[HSE06+D3] YOI (space group P4/nmm): theoretical bandgap = 4.4 eV
[GGA-PBE] zircon-type cerium orthovanadate: bulk elastic modulus = 98 GPa [lab value: bulk modulus = 125 GPa (zircon, powder, 300 K, high-pressure synchrotron XRD)]
[HSEsol] CsNbI4Cl2 (space group #5): theoretical bandgap = 1.3 eV
[r2SCAN+rVV10] CdAsP (space group P4322): density ρ = 5.15 g cm⁻³, energy above the convex hull of competing phases = 7 meV per atom, crystal binding energy relative to isolated atoms = 2.79 eV per atom
[HSE06 hybrid DFT] Li2BaTe2 (space group Pnma): theoretical min. direct gap = 2.43 eV
[r2SCAN+rVV10] Cs2RbAlBr6 (space group Fm-3m): density ρ = 3.92 g cm⁻³, energy above the convex hull of competing phases = 48 meV per atom, crystal binding energy relative to isolated atoms = 3.24 eV per atom
[r2SCAN+U] CuFeO3 (space group #148): density ρ = 5.70 g cm⁻³, energy above the convex hull of competing phases = 32 meV per atom
[r2SCAN+U] GdCdAlTiO6 (space group #7): density ρ = 6.82 g cm⁻³, energy above the convex hull of competing phases = 17 meV per atom
[r2SCAN meta-GGA] Ca2ZrF8 (space group I-42m): density ρ = 3.54 g cm⁻³, energy above the convex hull of competing phases = 35 meV per atom, crystal binding energy relative to isolated atoms = 5.68 eV per atom
[GGA-PBE] niobium disulphide (space group #160): density ρ = 3.92 g cm⁻³, energy above the convex hull of competing phases = -14 meV per atom, crystal binding energy relative to isolated atoms = 5.43 eV per atom, DOS at the Fermi level = 0.95 per eV per atom [lab value: density = 4.4 g/cm³ (rhombohedral, 298 K); NbS2 (phase not stated): cohesive energy = 5.68 eV per atom]
[r2SCAN meta-GGA] UPdAs2 (space group P4/nmm): mean atomic volume = 19 Å³ per atom
[r2SCAN meta-GGA] LiPt3Al5Sn (space group #156): ΔEf = -0.8 eV per atom